Computed values

| Formula | Space group | Case | Functional | Remark | Result | experimental value |
|---|---|---|---|---|---|---|
| tetragonal La₃Ta₂N₆(101) surface | I4/mmm, No. 139 | - | DFT (r2SCAN) | - | surface energy γ 1.33 J m⁻² | - |
| cubic CoP₃ | Im3̄, No. 204 | hydrogen interstitial | DFT (r2SCAN) | in a cell of 16 atoms | binding energy of a single interstitial H atom -0.96 eV; partial atomic volume of a single added H atom 4.2 Å3 | - |
| orthorhombic Lu₃Cu₃Ga₈ | Immm, No. 71 | - | DFT (r2SCAN) | - | heat of formation -0.47 eV per atom | - |
| monoclinic Hg₂CdSe₃ | Cc, No. 9 | - | r2SCAN+rVV10 | - | heat of formation -0.39 eV per atom | - |
| InV2O6 | C2/m | - | DFT (r2SCAN) | - | volume per atom 11.4 Å³ per atom | - |
| cubic La₃YO₆ | Ia3̄, No. 206 | - | r2SCAN, averaged at 300 K, over all directions | - | avg. m_h* 1.95 m0 | - |
| orthorhombic ErNiSn(100) surface | Pnma, No. 62 | spin-unpolarized | DFT (r2SCAN) | - | work function φ 2.73 eV | - |
| La2ZnO4 | Pnma | interstitial C | DFT (r2SCAN) | - | partial atomic volume of a single added C atom 5.4 Å3; net cell magnetic moment change ΔM for one added C atom 0.00 μ_B | - |
| Sr3Pd2O5 | Immm | - | DFT (r2SCAN) | - | volume per atom 14.7 Å³ per atom | - |
| rock-salt YN | Fm-3m | no spin | DFT (r2SCAN) | - | volume per atom 14.7 Å³ per atom | YN (Fm-3m): volume 14.65 Å³/atom (diffraction) |
| monoclinic Cs₂Gd₂Sb₂Se₉(101̄) surface | C2/m, No. 12 | - | DFT (r2SCAN) | - | r2SCAN E_ads(H₂, molecular) -0.07 eV | - |
| cubic Ga₂₇As₂₆N | F4̄3m, No. 216 | - | hybrid DFT (HSE06) | - | theoretical E_g 0.53 eV | - |